DFT results

[PET-OMat-S (machine-learned potential)] orthorhombic Rb₃AuI₄ [Cmmm] (remark: doubtful: it relaxed to a cell whose proportions differ from the given one's by over 8%): incompressibility = 5 GPa
[PET-MAD-S 1.6 (machine-learned potential)] trigonal ordered Hg₀.₃₇₅Cd₀.₆₂₅S₀.₆₂₅Se₀.₃₇₅ [P3m1]: incompressibility = 54 GPa
[PET-OMAD-S (machine-learned potential)] TlAlPAs [R3m]: incompressibility = 61 GPa
[EAM (force field)] orthorhombic TaNi₅ [Cmmm]: incompressibility = 204 GPa
[PBEsol] orthorhombic Co₄Pt₂Ni₂Al₃Si [Fmm2]: incompressibility = 158 GPa
[PBEsol] Li3WO3F3 [R3]: incompressibility = 64 GPa
[SevenNet-l3i5 (machine-learned potential)] K2CdFCl3 [Immm]: incompressibility = 25 GPa
[PET-OMAD-S (machine-learned potential)] chalcopyrite BeSiAs₂: incompressibility = 76 GPa
[r2SCAN] otavite (CdCO3) [R-3c], at 6 GPa: incompressibility = 134 GPa; vs experiment: CdCO3 (R-3c): bulk modulus 98 GPa (powder, 295 K, X-ray P-V data to 7.3 GPa)
[PBEsol] monoclinic ordered Mg₀.₂₅Cd₀.₂₅Hg₀.₅Se [Cm]: incompressibility = 50 GPa
[PET-MAD-S 1.6 (machine-learned potential)] tetragonal MgPdZn₂ [I4/mmm]: incompressibility = 92 GPa
[PET-OMAD-S (machine-learned potential)] monoclinic Nb₅Hf [C2/m]: incompressibility = 133 GPa